DFT results

| crystal | symmetry | case | theory | remark | result | expt. |
|---|---|---|---|---|---|---|
| Ag$_2$CdGeS$_3$Se | Cm | - | r2SCAN meta-GGA | - | calculated bandgap energy 0.77 eV | - |
| Sb$_4$S$_3$ | R$\bar{3}$m | -1% (0001) biaxial strain | rev-vdW-DF2 | - | atomic volume 26.0 Å3/atom | - |
| β-tricalcium dinitride | - | - | WC | - | calculated min. direct gap 1.003 eV | Ca3N2 (α, anti-bixbyite, Ia-3): band gap = 1.55 eV |
| C9H3BCl4F2N2 | P-1 | - | r²SCAN+D4 | - | calculated min. direct gap 1.564 eV | - |
| BaCu$_2$SiSe$_4$ | I222 | +0.8% strain applied along the [100] axis | HSE06 hybrid DFT | - | unit cell dimension a 6.516 Å; length of lattice vector b 7.548 Å; c 8.300 Å; ρ$_{calc}$ 4.949 g/cm3; average nearest-neighbour interatomic distance 2.434 Å; minimum first-shell distance around Ba 3.387 Å | unstrained BaCu2SiSe4 (trigonal): density = 5.281 g/cm³ (single crystal, calculated from X-ray cell) |
| Be$_2$Cd$_3$SSe$_4$ | I$\bar{4}$m2 | +1.5% (001) biaxial strain | HSE06 hybrid DFT | - | strain perpendicular to the (001) plane -1.602 % | - |
| Sc$_4$AsSe$_4$ | C2/m | - | TPSS | - | density of states within about 0.2 eV of the Fermi energy 0.275 states/eV per atom | - |
| Cu2Se3 | R-3m | - | HSE06+D3(BJ) | - | formation energy per atom 0.03 eV per atom | - |
| H$_4$CoO$_2$F$_2$ | C2/m | - | r²SCAN+SOC | doubtful | hole effective mass (harmonic mean over directions) 6.777 m0 | - |
| MgMn$_3$Se$_2$Te$_2$ | P3m1 | - | DFT (PBEsol) | - | largest single-site spin moment (m$_{max}$) 4.355 Bohr magnetons | - |
| MgSnS$_2$ | P4/nmm | fixed MgSnSe$_2$ cell | DFT (PBEsol) | - | reflectance at 589 nm 37.63 %; real part of the complex refractive index at 589 nm 3.934; real part of the complex refractive index at 193 nm 1.933; optical constant k at λ = 193 nm 1.775 | - |
| Ni$_7$Sn | P$\bar{6}$m2 | - | PET-OMat-S (machine-learned potential) | - | atomic volume 11.9 Å3/atom | - |
| Ca$_4$FeNi$_2$C$_5$ | C2/m | (001) in-plane biaxial strain of +3%, no out-of-plane cell relaxation | MACE-MPA-0 (machine-learned potential) | not the ground state | ΔE vs. the undeformed cell 13.34 meV atom⁻¹; avg. in-plane stress (+ = tension) 4.148 GPa | - |
| LuAl$_2$CNO | R$\bar{3}$m | - | HSE06 hybrid DFT | - | calculated bandgap energy 1.08 eV | - |
| Mg$_4$N$_2$Se | Cmcm | - | DFT (PBEsol) | - | atomic volume 13.9 Å3/atom | - |
| Pt$_2$NiSi$_2$ | P3m1 | - | PBEsol+DMFT | - | largest long-lived d-shell local moment in the paramagnetic state 0.216 Bohr magnetons; maximum short-time (τ = 0) d-shell moment 1.039 Bohr magnetons; quasiparticle mass renormalization 1.394 | - |
| Sr9Cd4Bi9 | Pbam | -1% biaxial strain in the (010) plane | DFT (PBEsol) | - | atomic volume 33.3 Å3/atom | - |
| MnFe$_2$Co$_4$Pt$_2$ | P3m1 | (0001) in-plane biaxial strain of +2%, no out-of-plane cell relaxation | HISS | - | calculated bandgap energy 0.00 eV | - |
| Gd$_2$Cu$_2$In | P4/mbm | - | HSE12s | - | calculated bandgap energy 0.00 eV | - |
| PbS (lead monosulfide) | Cmcm | under 2 GPa pressure | HSE06+BSE | - | optical transition energy (median) 3.199 eV | - |
| Zr$_{10}$NbW | P$\bar{1}$ | - | DFT (PBEsol) | - | atomic volume 21.1 Å3/atom | - |
| HgSe (mercury(II) selenide) | I$\bar{4}$3m | - | r2SCAN meta-GGA | - | atomic volume 37.9 Å3/atom | HgSe (F-43m): volume = 28.15 Å³/atom (diffraction) |
| YAsSb | P4/nmm | - | r2SCAN meta-GGA | - | formation energy per atom -0.90 eV per atom | - |
| Mg$_2$ZnSnO$_4$ | C2/m | - | mBEEF | - | atomic volume 11.7 Å3/atom | - |